{"compound": "Au3Ag", "space_group": "Pmmn", "method": "r2SCAN", "atomic volume [Å³/atom]": 17.5}
{"compound": "Mn2NH3S2", "space_group": "P21/m", "method": "r2SCAN", "atomic volume [Å³/atom]": 15.1}
{"compound": "IrHfSi", "space_group": "Pnma", "method": "r2SCAN", "atomic volume [Å³/atom]": 15.7}
{"compound": "ScCuSrSe3", "space_group": "Cmcm", "method": "r2SCAN", "atomic volume [Å³/atom]": 22.7}
{"compound": "TiMoAl6", "space_group": "P4/mmm", "method": "r2SCAN", "atomic volume [Å³/atom]": 15.1}
{"compound": "Ga2OsSc", "space_group": "P4/mmm", "method": "r2SCAN", "atomic volume [Å³/atom]": 16.2}
{"compound": "FeCa4O5", "space_group": "C2/m", "method": "r²SCAN+U+rVV10", "atomic volume [Å³/atom]": 12.9}
{"compound": "VF3 (vanadium(III) fluoride)", "space_group": "Fd-3m", "method": "r²SCAN+U+rVV10", "atomic volume [Å³/atom]": 17.3, "expt.": "VF3 (R-3c): volume = 12.95 Å³/atom (diffraction)"}
{"compound": "Be2ReBC", "space_group": "P63/mmc", "system": "spin-paired calculation", "method": "r2SCAN", "atomic volume [Å³/atom]": 8.3}
{"compound": "SrCdO4", "space_group": "I41/a", "method": "HSE06", "atomic volume [Å³/atom]": 13.5}
{"compound": "Cu6CaO8", "space_group": "Pm-3", "method": "r2SCAN", "atomic volume [Å³/atom]": 10.5}
{"compound": "Fe2ZrGe2", "space_group": "I4/mmm", "method": "r2SCAN", "atomic volume [Å³/atom]": 15.4}
{"compound": "AuPbF8", "space_group": "P-1", "method": "r2SCAN", "atomic volume [Å³/atom]": 14.7}
{"compound": "SnHgNa2", "space_group": "P63/mmc", "method": "r2SCAN", "atomic volume [Å³/atom]": 27.2}
{"compound": "TaAgCs2S4", "space_group": "Fddd", "method": "PBE", "atomic volume [Å³/atom]": 34.2, "expt.": "volume = 32.40 Å³/atom (diffraction)"}
{"compound": "CrMnCoO4", "space_group": "Imma", "method": "r²SCAN+U", "atomic volume [Å³/atom]": 10.6}
{"compound": "AuCsTe", "space_group": "R-3c", "method": "r²SCAN+rVV10", "atomic volume [Å³/atom]": 38.9, "expt.": "AuCsTe (Pmma): volume = 39.55 Å³/atom (diffraction)"}
{"compound": "(S2OF2)(CF4)", "space_group": "P1", "method": "r²SCAN+D3", "atomic volume [Å³/atom]": 15.4}
{"compound": "CrBaCl4", "space_group": "I4/mcm", "method": "r²SCAN+U", "atomic volume [Å³/atom]": 28.7}
{"compound": "TlSbSe2", "space_group": "P-1", "method": "r2SCAN", "atomic volume [Å³/atom]": 29.8, "expt.": "TlSbSe2 (Cmmm): volume = 28.21 Å³/atom (diffraction)"}
{"compound": "Ti2CO", "space_group": "C2/m", "method": "r2SCAN", "atomic volume [Å³/atom]": 10.0}
{"compound": "Cu2HgC4N4", "space_group": "P1", "method": "r²SCAN+rVV10", "atomic volume [Å³/atom]": 15.6}
{"compound": "CuIr3Ti2Hf3", "space_group": "P63/mcm", "method": "r2SCAN", "atomic volume [Å³/atom]": 17.0}
{"compound": "K2Si5S11", "space_group": "P1", "method": "r²SCAN+rVV10", "atomic volume [Å³/atom]": 22.7}